Computed values

According to MACE-MPA-0 (machine-learned potential), B20 PtAl (at 8 GPa) has a volume of 14.1 Å³ per atom.
According to rigid-ion Morse (force field), rhombohedral scandium orthoaluminate (space group R32, rhombohedral) (at 4 GPa) has a volume of 9.9 Å³ per atom. Experimentally, ScAlO3 (Pnma) at ambient pressure has a volume of 9.30 Å³/atom (diffraction).
At the PBEsol level, Pd5PbGe (space group R3m) shows a volume of 17.3 Å³ per atom.
According to PBEsol, MnCoNi2 (space group Pmm2) (-3% biaxial strain in the (001) plane) has a volume of 10.3 Å³ per atom.
At the r2SCAN level, BiAlO3 (space group R3m) shows a volume of 11.2 Å³ per atom.
According to PBE, WMoIrPt (space group Pmm2) (+2% uniaxial strain along [001]) has a volume of 15.4 Å³ per atom.
According to PET-OMat-S (machine-learned potential), SnGe (space group Cm) (+0.5% biaxial strain in the (001) plane) has a volume of 24.0 Å³ per atom.
According to LDA, Pd2Cu3 (space group P4/mmm) has a volume of 12.3 Å³ per atom.
According to PW91, L12 ScIn3 has a volume of 23.4 Å³ per atom. Experiment gives ScIn3 (Pm-3m) a volume of 22.18 Å³/atom (diffraction).
At the r2SCAN+D3(BJ) level, rhombohedral BAlAsSb (space group R3m, rhombohedral) shows a volume of 20.4 Å³ per atom.
At the PBEsol level, hexagonal Ag3Br2I (space group P-6m2, hexagonal) shows a volume of 24.7 Å³ per atom.
According to SevenNet-0+D3(BJ) (machine-learned potential), trigonal W4Se7Te (space group P3m1, trigonal) (-1.5% biaxial strain parallel to (0001)) has a volume of 20.4 Å³ per atom.
At the PET-OMat-S (machine-learned potential) level, tetragonal Ni2PBr (space group P-4m2, tetragonal) shows a volume of 17.5 Å³ per atom.
According to MACE-MPA-0 (machine-learned potential), tetragonal ZrTi3NbN5 (space group I4mm, tetragonal) has a volume of 10.5 Å³ per atom.
According to PET-OMat-S (machine-learned potential), rhombohedral Ag2Ni3SbO8 (space group R-3m, rhombohedral) (at 8 GPa) has a volume of 11.5 Å³ per atom.
At the MACE-MPA-0 (machine-learned potential) level, tetragonal Li2MnCoAs2 (space group P-4m2, tetragonal) (uniaxially strained by -1.6% along [100]) shows a volume of 14.9 Å³ per atom.
According to rigid-ion Morse (force field), orthorhombic Sn3SiO8 (space group Cmmm, orthorhombic) (+1% biaxial strain parallel to (100)) has a volume of 11.1 Å³ per atom.
According to PET-MAD-S 1.6 (machine-learned potential), orthorhombic AgSbF4 (space group Cmmm, orthorhombic) has a volume of 17.5 Å³ per atom.
According to PET-OMat-S (machine-learned potential), monoclinic Ga3Al4P2As5 (space group Cm, monoclinic) (-2% biaxial strain parallel to (010)) has a volume of 22.2 Å³ per atom.
According to GFN1-xTB (tight binding), tetragonal SnSi4C5 (space group I-4m2, tetragonal) (-0.75% biaxial strain parallel to (001)) has a volume of 11.6 Å³ per atom.
According to PBEsol, Ni3GeSi2 (space group P21/m) (-1% biaxial strain in the (001) plane) has a volume of 11.7 Å³ per atom.
At the PBEsol level, Cd6ZnSTe6 (space group Cm) (+1% biaxial strain in the (100) plane) shows a volume of 32.1 Å³ per atom.
According to PET-MAD-S 1.6 (machine-learned potential), tetragonal Ag6ZnIn (space group P4/mmm, tetragonal) (uniaxially strained by -2.4% along [100]) has a volume of 17.5 Å³ per atom.
At the PBEsol level, monoclinic GaAlS3 (space group Cc, monoclinic) shows a volume of 21.3 Å³ per atom.
At the PBE level, MoRu2 (space group Fd-3m) shows a volume of 15.0 Å³ per atom.
According to PET-OMAD-S (machine-learned potential), zinc telluride (+3.6% biaxial strain parallel to (001)) has a volume of 28.8 Å³ per atom. When unstrained ZnTe (F-43m) is measured, the volume is 28.22 Å³/atom (diffraction).
At the LDA level, trigonal In2PAs (space group P3m1, trigonal) (+2% biaxial strain parallel to (0001)) shows a volume of 26.8 Å³ per atom.
According to PBE, tridymite-type aluminium orthophosphate (space group P6_3mc, hexagonal) has a volume of 18.0 Å³ per atom. As measured, AlPO4 (P3221) has a volume of 12.88 Å³/atom (298 K, diffraction).
According to r2SCAN, tetragonal copper(I) orthovanadate (space group I-42m, tetragonal) has a volume of 11.5 Å³ per atom.
At the PBE level, SnGeSi2O8 (space group Pm) shows a volume of 9.6 Å³ per atom.
At the CHGNet 0.3.0 (machine-learned potential) level, Bi2RuAlO6 (space group P4/mmm) shows a volume of 11.9 Å³ per atom.
At the PBE level, trigonal MgCd2Se3 (space group P3m1, trigonal) shows a volume of 28.9 Å³ per atom.